Task: estimate the MS2 result for LiTiPdAl (F-43m, no. 216) (fixed LiZrPdAl cell) (remark: doubtful: the run may have ended in a false, metastable or unconverged electronic or spin state).
Answer: calculated band gap Eg 0.00 eV

Measurements on unstrained Ti3Pt (Pm-3n) find a band gap of 0 eV (a metal, no gap).
Task: estimate the HSE06 hybrid DFT result for Ti3Pt (Pm-3n) (+3% shear strain between [001] and [110]).
Answer: calculated band gap Eg 0.00 eV

Q: What does HSE06 hybrid DFT give for MgCdZnO3 (P63mc)?
A: The calculated band gap Eg is 2.10 eV.

Q: What does SOGGA give for BaAgBr6 (R-3m, no. 166)?
A: The calculated band gap Eg is 0.00 eV.

Q: What does vdW-DF2 give for InAl3N2As2 (P3m1, no. 156) (ε_biax = -0.5% in the (11-20) plane)?
A: The calculated band gap Eg is 0.00 eV.

Q: What does r2SCAN meta-GGA give for Os4Si3Ge (R3, no. 146)?
A: The calculated band gap Eg is 0.55 eV.

Task: estimate the DD-r²SCANH result for Ba2S3 (Cmc2_1, no. 36).
Answer: calculated band gap Eg 3.36 eV

Q: What does HSE06 hybrid DFT give for Hf4RhIn (P4/mmm, no. 123) (ε_biax = +1.2% in the (001) plane)?
A: The calculated band gap Eg is 0.00 eV.

Task: estimate the revM06 result for Cs6B2AsP3 (P1, no. 1).
Answer: calculated band gap Eg 3.20 eV

Q: What does r2SCAN meta-GGA give for BaCd5 (P6/mmm, no. 191) (fixed BaAg5 cell)?
A: The calculated band gap Eg is 0.00 eV.

In the lab, ZnO (F-43m) shows a band gap of 3.27 eV (zinc blende).
Task: estimate the r²SCAN0 result for ZnO (F-43m).
Answer: calculated band gap Eg 3.38 eV

Q: What does HSE06 hybrid DFT give for AlSbO4 (aluminum antimonate) (P2_1/c, no. 14)?
A: The calculated band gap Eg is 3.81 eV.

Q: What does HISS give for HfZrSiP (R3m, no. 160)?
A: The calculated band gap Eg is 0.00 eV.

Task: estimate the DD-r²SCANH result for NaCuC2 (P4/mmm, no. 123) (uniaxially strained by +1% along [100], zero transverse strain).
Answer: calculated band gap Eg 2.62 eV

Q: What does HSE06 hybrid DFT give for LaAu2Zn3 (P6/mmm) (on the lattice of LaRh2Zn3)?
A: The calculated band gap Eg is 0.00 eV.

Q: What does DSH+SOC give for Y4N2S2Se (C2/m)?
A: The calculated band gap Eg is 2.77 eV.

Task: estimate the HISS result for In3GaAsSb3 (R3m, no. 160).
Answer: calculated band gap Eg 0.27 eV

Task: estimate the HSE06 hybrid DFT result for LaSH (P-6m2, no. 187).
Answer: calculated band gap Eg 2.86 eV

Task: estimate the HSE06 hybrid DFT result for Mn2Fe2HfZrSi4 (C222, no. 21) (+1.8% [010]/[001] shear strain).
Answer: calculated band gap Eg 0.00 eV

Task: estimate the HSE06 hybrid DFT result for HfTiGe4 (Amm2, no. 38) (ε_biax = -1.2% in the (001) plane).
Answer: calculated band gap Eg 0.00 eV

Task: estimate the r²SCAN+SOC result for Sn3Si4C3 (R3m, no. 160) (ε_biax = +1% in the (0001) plane).
Answer: calculated band gap Eg 0.00 eV

Task: estimate the HSE06 hybrid DFT result for Li2YSbTe2Se2 (P2/m, no. 10).
Answer: calculated band gap Eg 1.09 eV

Q: What does HSE06 hybrid DFT give for HfTiMoZn (P4mm, no. 99)?
A: The calculated band gap Eg is 0.00 eV.

Task: estimate the DFT (PBEsol) result for KNaIn2Br4 (P2/m).
Answer: calculated band gap Eg 2.21 eV